C6H6CdINO3 (P-1): calculated and measured properties

Volume. Calculations give 12.61 Å³/atom with r2SCAN+rVV10. In the lab it is 13.09 Å³/atom (296 K, diffraction).